Computed values

PET-OMat-S (machine-learned potential) run on trigonal HfZrTi₄N₆ (hafnium zirconium titanium nitride) (space group P3m1) finished: volume = 10.4 Å³ per atom
DFT-PBE run on rhombohedral C₇Si₆V (space group R3m) finished: volume = 10.7 Å³ per atom
revPBE run on rhombohedral ordered InAl₀.₅Ga₀.₅O₃ (space group R3), under biaxial strain of -3% in the (0001) plane finished: volume = 10.9 Å³ per atom
DFT-PBE run on monoclinic AsNb₂O₁₀Sb (space group Pm), under biaxial strain of +3.6% in the (001) plane finished: calculated band gap = 0.00 eV
DFT-PBE run on cubic Fe₄GaS₈ (iron gallium sulfide) (space group F4̄3m) (remark: not the ground state) finished: density = 4.174 g/cm³, mean distance to the nearest neighbour = 2.254 Å, lattice constant a = 9.563 Å, mean distance from the Fe site to its 6 nearest neighbours = 2.322 Å
PBE0@PBE run on γ-GaSe, under biaxial strain of +1% in the (0001) plane (remark: doubtful: the step to a band edge, which was taken from another method's bands, may not hold here) finished: calculated smallest direct gap = 1.590 eV [experimental value: unstrained GaSe (R3m): band gap 2.01 eV (295 K, photoluminescence peak)]
rVV10 run on RuBN2 (space group P-6m2), on the lattice of FeBN2 finished: mean distance to the nearest neighbour = 1.632 Å, mean distance from the Ru site to its 3 nearest neighbours = 1.632 Å
DFT-PBE run on monoclinic PtPd₂Ni₃Si₃ (platinum palladium nickel silicide) (space group Pm), under biaxial strain of +2% in the (001) plane finished: lattice constant a = 6.412 Å, lattice constant b = 3.467 Å, lattice constant c = 6.234 Å, density = 9.230 g/cm³, mean distance to the nearest neighbour = 2.360 Å, shortest distance from Pd to its first shell of neighbours = 2.309 Å
HSE06@PBE run on cubic ordered Sn₀.₇₅Si₀.₂₅C (space group P4̄3m), under biaxial strain of +0.75% in the (001) plane finished: calculated smallest direct gap = 2.320 eV
DFT-PBEsol run on orthorhombic ordered Ba₀.₅Sr₀.₅TiO₃ (space group Pmm2), under biaxial strain of +0.5% in the (100) plane finished: lattice constant a = 3.920 Å, lattice constant b = 7.900 Å, lattice constant c = 4.000 Å, density = 5.585 g/cm³, mean distance to the nearest neighbour = 2.076 Å, shortest distance from O to its first shell of neighbours = 1.858 Å
PET-MAD-S 1.6 (machine-learned potential) run on orthorhombic Ge₃Si₂Sn (space group C222₁) finished: volume = 23.6 Å³ per atom
SCAN run on trigonal ordered Hg₀.₅Zn₀.₅O (space group P3m1) (remark: doubtful: it includes the strain energy of another functional's geometry) finished: formation energy = -0.87 eV per atom